Calculated properties

## Hf2TiCN2 in I4mm, Sn substituting for Ti, 1 in 5
PBEsol results
lattice constant a: 3.180 Å
lattice constant c: 13.39 Å
mean distance from the doped site to its 6 nearest neighbours: 2.254 Å
change in volume per atom: 1.897 %

## MgCd5O6 in Cm
SevenNet-0 (machine-learned potential) results
formation energy: -1.29 eV per atom

## PbSnGe₂Se₄ in P4/mmm
r2SCAN results
bulk modulus: 55 GPa

## AlInSe₃ in R3c, (112̄0) surface plane, 13.3 Å film
PET-OMat-S+D3(BJ) (machine-learned potential) results
surface energy: 0.52 J/m²

## CaS in R3̄m, neutral native calcium interstitial (Caᵢ), under +1.2% of biaxial strain in the (111) plane, 32-atom cell, Ca-rich
PBE results
formation energy: 4.17 eV

## NbTiCN in R3m, (112̄0) surface plane, 7.7 Å film
PBEsol results
work function: 3.59 eV

## GaAlIn₄As₆ in Cm, (0 1 0) surface plane, 18.9 Å film
PBE+D3(BJ) results
calculated band gap: 0.52 eV

## Mn₂Cu₄SiGeS₈ in Pm
LDA results
hole mass (harmonic mean over directions): 0.511 m_e
largest spin moment on one atom: 4.273 μB

## CeLaTa2S2 in P4mm, Sc substituting for Ce, 1 in 4
PBE results
density of states within about 0.4 eV of the Fermi level: 1.300 states/eV per atom
spin polarisation near the Fermi level: 15.24 %
net spin moment of the cell: 1.548 μB
largest spin moment on one atom: 0.425 μB

## Al₂Co₃GeO₈ in Imm2, neutral oxygen monovacancy (V_{O}) (next to 2 Al and 2 Co), 28-atom cell, from the pure elements
PBE results
remark: doubtful: it includes the strain energy of another functional's geometry
formation energy: 4.82 eV

## HfPd2, (110) film, about 10 Å thick, with Mg for the outermost Pd
PBE results
mean distance to the nearest neighbour: 2.695 Å
height between the outermost atoms: 8.511 Å
distance from a replaced site to the nearest atom of the rest of the film: 2.976 Å

## Ta2O5 in Pmmn, (010) surface, 19.7 Å film
PBEsol results
electron affinity: 4.67 eV
observed: Ta2O5 (phase not stated): electron affinity 3.3 eV

## Hf₃ZrO₈ in Cmmm, (1 0 0) surface plane, 10.3 Å film
MACE-MPA-0 (machine-learned potential) results
surface energy: 0.98 J/m²

## BeGeAs2 in R3m, (11-20) surface, 5.8 Å film
RPBE results
remark: doubtful
density of states within about 0.2 eV of the Fermi level: 0.255 states/eV per atom

## RhMnP₄ in P2/m
MACE-MPA-0 (machine-learned potential) results
formation energy: -0.57 eV per atom

## Ge3Si3N8 in R3, Sb substituting for Ge, 1 in 6
LDA results
calculated widest gap near the Fermi level: 1.674 eV
calculated gap between filled and empty levels: 0.000 eV

## Ni3Sn in Pmmn, (100) surface, 8.4 Å film
LDA results
remark: doubtful
density of states within about 0.2 eV of the Fermi level: 0.951 states/eV per atom

## Zr₃Mg₂O₈ in P6₃mc, neutral zirconium monovacancy (V_{Zr}), 26-atom cell
revTPSS results
net spin moment of the cell: 2.084 μB
largest spin moment on one atom: 0.573 μB

## AlP in Imm2, neutral oxygen interstitial (Oᵢ), under -1% of biaxial strain in the (110) plane, 32-atom cell, Al-rich
r2SCAN results
remark: doubtful: it includes the strain energy of another functional's geometry
formation energy: -1.81 eV

## Pt₃Se₄Te₂ in C2/m, (1 0 0) surface plane, 6.7 Å film
PBEsol results
calculated band gap: 0.00 eV

## GaAlSb2 in Cm
PET-OMat-S (machine-learned potential) results
formation energy: 0.05 eV per atom

## Cd3ZnTe4 in Amm2
PBEsol results
formation energy: -0.37 eV per atom

## B2 IrY, (1 1 0) surface plane, 4.8 Å film
r2SCAN results
remark: doubtful
density of states within about 0.2 eV of the Fermi level: 0.369 states/eV per atom

## Mo₂S₃Se in Cm, 2D sheet, 1 layer
LDA results
remark: doubtful: it includes the strain energy of another functional's geometry
formation energy: -0.99 eV per atom

## InGaN2 in Pmn21
GW (G0W0@PBE) results
calculated band gap: 0.84 eV
observed: In0.5Ga0.5N (alloy, wurtzite, P63mc): band gap 1.75 eV (film, 295 K, optical absorption)

## FeNi in P4/nmm, (1 0 0) surface plane, 3.7 Å film
PBE results
mean distance to the nearest neighbour: 2.360 Å
distance between the film's outermost nuclei: 2.342 Å
shortest distance between two atoms: 2.279 Å

## Al₂Sc₃YN₆ in Pm
r2SCAN results
hole mass (harmonic mean over directions): 0.498 m_e
energy of mixing from YSc5N6 and YAl5N6 in the P2/m structure: 82.11 meV/atom

## SnZnAsSb in R3m, (112̄0) surface plane, 10.6 Å film
PET-MAD-S 1.6 (machine-learned potential) results
surface energy: 0.57 J/m²

## MoTiSi₂ in Pmn2₁
SevenNet-l3i5 (machine-learned potential) results
volume: 14.6 Å³ per atom

## AlZrHf₂ in Pmm2, tantalum at the hafnium position (Ta_{Hf}) (next to 4 Al, 6 Hf and 2 Zr), 1 in 16
PW91 results
density of states within about 0.4 eV of the Fermi level: 0.919 states/eV per atom

## TiP-type HfP
LDA results
density of states within about 0.4 eV of the Fermi level: 0.283 states/eV per atom

## CdI2-type HfS₂, 2D sheet, 2 layers
PBE+D3(BJ) results
cleavage energy: 0.41 J/m²